{"compound": "orthorhombic Ni3As2", "space_group": "Ibam, No. 72", "method": "DFT-r2SCAN", "formation enthalpy [eV per atom]": -0.27}
{"compound": "wadeite-type ZrRb2Si3O9", "system": "temperature: 300", "method": "Boltzmann equation in r2SCAN", "Tr(κL)/3 at 300 K from DFT (r2SCAN) and the Boltzmann transport equation [W/(m·K)]": 1.72, "lattice thermal conductivity along the least conductive direction at 300 K (r2SCAN) [W/(m·K)]": 1.60, "r2SCAN Boltzmann-transport lattice thermal conductivity anisotropy (highest/lowest direction) at 300 K": 1.24, "mean relative phonon linewidth at 300 K (BTE, r2SCAN) [%]": 3.32, "proportion of κL due to wave-like phonon tunnelling at 300 K (Boltzmann equation, r2SCAN) [%]": 28.12}
{"compound": "monoclinic CdAg2GeTe2Se2", "space_group": "C2, No. 5", "method": "DFT-r2SCAN", "total magnetic moment per atom [μB per atom]": 0.00}
{"compound": "monoclinic Zr5HfN4", "space_group": "C2/m, No. 12", "method": "Eliashberg theory (on r2SCAN's linear response, with PBEsol's spin-orbit correction)", "Sommerfeld constant from r2SCAN with any spin-orbit coupling correction included [mJ/(mol K²)]": 16.91, "anisotropic Migdal–Eliashberg critical temperature Tc (r²SCAN, SOC-corrected where applicable) [K]": 3.5, "λe-ph": 0.59, "superconducting Tc within the isotropic approximation to Eliashberg theory [K]": 3.4, "relative spread of the superconducting gap over the Fermi surface (r2SCAN, with any SOC correction) [%]": 44, "r2SCAN London penetration depth λL in the clean limit, including any SOC correction [nm]": 74}
{"compound": "FeNbSb half-Heusler", "method": "r2SCAN+rVV10", "formation enthalpy [eV per atom]": -0.27}
{"compound": "tetragonal Rb3TaO8", "space_group": "I-42m, No. 121", "method": "DD-r2SCANH with spin-orbit coupling", "computed bandgap energy [eV]": 7.91}
{"compound": "tetragonal NiMn2", "space_group": "I4/mmm, No. 139", "method": "DFT-r2SCAN", "V/N [Å3/atom]": 13.1}
{"compound": "cubic CdF2", "method": "r2SCAN+rVV10", "formation enthalpy [eV per atom]": -2.53, "expt.": "formation enthalpy = -2.42 eV/atom (298 K, thermochemical tables)"}
{"compound": "monoclinic FeTi2O10P2", "space_group": "P2_1/c, No. 14", "system": "element: Fe", "method": "PBEsol+U+V (U and V by linear response)", "maximum local magnetic moment (PBEsol+U+V) [μB]": 3.47}
{"compound": "trigonal MgAs2O6", "space_group": "P-31m, No. 162", "method": "DFT-HSE06", "total magnetic moment per atom [μB per atom]": 0.00}
{"compound": "AgAuTe4", "space_group": "P2/c", "method": "DFT-r2SCAN", "daylight transmittance at a film thickness of 10 nm [%]": 20, "−ε′/ε″ (633 nm)": 0.00, "reflectance R at λ = 633 nm [%]": 53, "ΔR between polarizations at 633 nm [points]": 11}
{"compound": "cubic Nb4Ba3O12", "space_group": "Im-3m, No. 229", "method": "DFT-r2SCAN", "modulus of rigidity [GPa]": 114, "Young modulus [GPa]": 286}
{"compound": "orthorhombic Al2YErO6 (010)", "space_group": "Pmc2_1, No. 26", "method": "DFT-r2SCAN", "γ_surf [J m-2]": 1.85}
{"compound": "monoclinic Ga3Sr3N5", "space_group": "C2/c, No. 15", "method": "DFT-r2SCAN", "mass density [g/cm^3]": 5.23, "energy relative to competing phases [meV atom⁻¹]": 23, "energy of cohesion [eV per atom]": 4.19, "expt.": "Ga3Sr3N5 (triclinic, P-1): density = 5.322 g/cm³ (X-ray density)"}
{"compound": "tetragonal VCr2O6", "space_group": "P4_2/mnm, No. 136", "method": "DFT-r2SCAN", "max. atomic moment [μB]": 2.01, "Js [T]": 0.68, "unsigned degree of spin polarisation at EF [%]": 100, "FM stabilisation energy against the most favourable competing order [meV per magnetic atom]": 51}
{"compound": "Sr2CaSn2N2", "space_group": "P21/m", "system": "(100) surface", "method": "DFT-r2SCAN", "E_vac − EF [eV]": 3.73}